Simulation summary

| compound | space group | case | experimental value | functional | remark | theoretical band gap [eV] |
|---|---|---|---|---|---|---|
| W2MoS6 | Cm, No. 8 | - | - | WC | - | 0.82 |
| LiAsSe2 | C2/m | (110) surface, 16.2 Å film | bulk LiAsSe2 (Cc): band gap 1.06 eV (powder) | r²SCAN | doubtful: the cells may differ in a second way, such as a distortion that only some of them made, so their differences needn't come from the stated change | 0.63 |
| CuAu-ordered AgInSe2 | P-4m2 | - | AgInSe2 (I-42d): band gap 1.18 eV | r2SCANh | - | 0.68 |
| GaAl2P3(11-20) slab | P3m1, No. 156 | 5.8 Å thick film | - | r²SCAN | - | 0.74 |
| TiSi3C4(11-20) slab | P3m1, No. 156 | 4.7 Å thick film | - | HSE06 | doubtful: the step to a band edge, which was taken from another method's bands, may not hold here | 0.43 |
| YPb3 | Pm-3m, No. 221 | - | band gap 0 eV (L1_2, a metal, no gap) | LDA | - | 0.00 |
| c-BN(110) slab | - | 12.8 Å thick film | bulk BN (cubic, F-43m): band gap 6.4 eV | PBE0@PBE | - | 4.67 |
| GeSi2N4 | Cc | - | - | PBE | - | 3.47 |
| Ag2S(100) slab | Cmcm, No. 63 | 4.7 Å thick film | bulk Ag2S (P21/c): band gap 1.1 eV | LDA | - | 1.95 |
| spinel ZnAl2Se4 | - | - | ZnAl2Se4 (I-4): band gap 3.52 eV (at 13 K, by optical spectroscopy, on a single crystal) | HSE06 | - | 2.52 |
| In2PAs | R3m | (11-20) surface, 4.3 Å film | - | HSE06 | - | 2.36 |
| MnP-type NiSi(100) slab | - | 10.3 Å thick film | bulk NiSi (Pnma): band gap 0 eV (a metal, no gap) | PBEsol | - | 0.00 |
| ZnSnBi2(11-20) slab | R3m, No. 160 | 4.6 Å thick film | - | PBEsol | - | 0.31 |
| Pb6S3SeTe2 | P2/m, No. 10 | - | - | LDA | - | 0.21 |
| GeSb2SeTe3 | - | two-dimensional (2D) nanosheet | - | HSE06 | - | 0.43 |
| BaSrCu4B4O12 | I422, No. 97 | - | - | HSE06 | not the ground state | 3.24 |
| Lu2Si2O7 | C2/m | (110) surface, 10.6 Å film | bulk Lu2Si2O7 (C2/m): optical gap 7.15 eV (10 K, exciton peak in synchrotron VUV luminescence excitation) | r²SCAN | - | 4.71 |
| Sr2LaRuO6 | R-3 | - | - | HSE06@PBE | - | 2.26 |
| TaVP2 | Imm2 | (100) surface, 4.8 Å film | - | PBE | - | 0.00 |
| LiGaSSe | P3m1, No. 156 | - | - | LDA (VWN) | - | 0.71 |
| rock salt ZnO(110) slab | - | 6.1 Å thick film | bulk ZnO (hexagonal): band gap 3.3 eV (4 K, direct) | PBE+D3 | doubtful: the gap is so narrow that the bands may be crossed or inverted | 0.08 |
| Mg2H4MoWO10 | P1, No. 1 | - | - | PBE0@PBE | - | 6.78 |
| Hf2ZrSe6 | C2/m, No. 12 | - | - | HSE06 | - | 0.81 |
| MgZnSe2 | - | thin (11-20)-oriented layer, ~8 Å thick ({110} of the parent cubic lattice), outermost Se replaced by Te | - | HSE06+D3(BJ)-ATM | - | 3.17 |
| orthorhombic Ni2Si(100) slab | - | 7.5 Å thick film | bulk Ni2Si (Pnma): band gap 0 eV (metallic, no gap) | PBE | - | 0.00 |
| wurtzite SiC(10-10) slab | - | H-terminated 10.7 Å slab | bulk SiC (2H, P63mc): band gap 3.3 eV (indirect) | HSE06@PBE | - | 3.73 |
| MoN | I4/mmm | - | MoN (phase not stated): band gap 0 eV (a metal, no gap) | PBEsol | - | 0.00 |
| Ga2SeS | P3m1, No. 156 | two-dimensional (2D) nanosheet, layer count 1 | - | LDA | - | 2.29 |
| SnO2 | P63/mmc, No. 194 | - | SnO2 (P42/mnm): band gap 3.6 eV (0 K) | HSE06 | - | 3.44 |
| In3Al3SbP2As3(10-10) slab | P31m, No. 157 | 18.6 Å thick film | - | PBEsol | - | 0.98 |
| KCNS | Pbcm | - | - | HSE06@PBE | - | 5.26 |
| AuCl | I41/amd, No. 141 | - | - | PBEsol | - | 1.43 |